Calculated properties

CaIrSn3 (space group I4mm); WC (remark: doubtful: it includes the strain energy of another functional's geometry); formation energy per atom: -0.42 eV atom⁻¹
skippenite (Bi₂Se₂Te) (space group No. 166), Ag_Bi defect, site fraction 1/14; r2SCAN+D3(BJ); computed largest gap near EF: 1.100 eV; computed HOMO-LUMO gap: 0.000 eV [lab value: undoped Bi2Se2Te (alloy, R-3m): band gap = 0.25 eV (ARPES at 10-80 K)]